Calculated properties

## oP10-CrB4
r2SCAN meta-GGA results
bulk elastic modulus: 282 GPa
observed: bulk modulus 230 GPa (powder, high-pressure X-ray diffraction)

## Ba2Mg14Pt8Cu21 (R3m, No. 160)
r2SCAN meta-GGA results
bulk elastic modulus: 76 GPa

## TbIrGa (Pnma, No. 62)
r2SCAN meta-GGA results
bulk elastic modulus: 134 GPa

## Ba2Fe2GeO7 (Cc)
r2SCAN+U results
bulk elastic modulus: 69 GPa

## GeSi4H2 (P3m1, No. 156)
r2SCAN+D4 results
bulk elastic modulus: 33 GPa

## polar corundum FeGaO3
r2SCAN+U results
bulk elastic modulus: 223 GPa
observed: bulk modulus 223 GPa (powder, synchrotron X-ray diffraction in a diamond anvil cell)

## Sc2W3O12 (P213, No. 198)
r2SCAN meta-GGA results
bulk elastic modulus: 44 GPa

## Zn2As2O7 (P21/c, No. 14)
r2SCAN meta-GGA results
bulk elastic modulus: 104 GPa

## Cs6K6Ge8Ta6Si4O45 (C2, No. 5)
r2SCAN meta-GGA results
bulk elastic modulus: 49 GPa

## TiV4O12 (P213, No. 198)
r2SCAN+U results
bulk elastic modulus: 71 GPa

## Ti2TaB4Bi (Pmmn, No. 59)
r2SCAN+rVV10 results
bulk elastic modulus: 111 GPa

## CrGe2 (I4/mcm)
DFT (PBEsol) results
bulk elastic modulus: 157 GPa

## Mg2ZnN2 (I4/mmm, No. 139)
r2SCAN meta-GGA results
bulk elastic modulus: 92 GPa

## Mg6SnO8 (Fm-3m)
r2SCAN meta-GGA results
bulk elastic modulus: 139 GPa

## Li4NBr (P4/mmm, No. 123)
r2SCAN meta-GGA results
bulk elastic modulus: 45 GPa

## Al23O7 (P3m1, No. 156)
r2SCAN+rVV10 results
bulk elastic modulus: 118 GPa

## Tl3BaV5O15 (P-1, No. 2)
r2SCAN+rVV10 results
bulk elastic modulus: 33 GPa

## MgPt (P4/mmm, No. 123)
r2SCAN meta-GGA results
bulk elastic modulus: 138 GPa

## BeV2O6 (C2, No. 5)
r2SCAN meta-GGA results
bulk elastic modulus: 19 GPa

## Zr5CTe3 (Pnma, No. 62)
DFT (PBEsol) results
bulk elastic modulus: 55 GPa

## Mo2CoGa3 (P4132, No. 213)
r2SCAN meta-GGA results
bulk elastic modulus: 199 GPa

## BaGdCo3B3F (P4/nmm, No. 129)
r2SCAN meta-GGA results
bulk elastic modulus: 120 GPa

## Sc4Zr2Ti3Al19 (P4/mmm, No. 123)
r2SCAN meta-GGA results
bulk elastic modulus: 100 GPa

## Bi4In2S9 (P-3c1, No. 165)
r2SCAN+rVV10 results
bulk elastic modulus: 73 GPa

## MgCd2BeS4 (Pc, No. 7)
r2SCAN+rVV10 results
bulk elastic modulus: 70 GPa

## Pb2TeO5 (C2/c, No. 15)
r2SCAN+rVV10 results
bulk elastic modulus: 88 GPa

## CaScMg7Sn (Amm2, No. 38)
r2SCAN meta-GGA results
bulk elastic modulus: 41 GPa

## Pd7SnSi2 (I4/mmm, No. 139)
r2SCAN meta-GGA results
bulk elastic modulus: 172 GPa

## Ti2Co3Ni3 (P-6m2, No. 187)
r2SCAN meta-GGA results
bulk elastic modulus: 192 GPa

## Cu2HgSnTe4 (Pna21, No. 33)
r2SCAN+rVV10 results
bulk elastic modulus: 29 GPa

## NiP (Pbca)
r2SCAN meta-GGA results
bulk elastic modulus: 163 GPa

## Li2ThN2 (P-3m1)
r2SCAN+D4 results
bulk elastic modulus: 122 GPa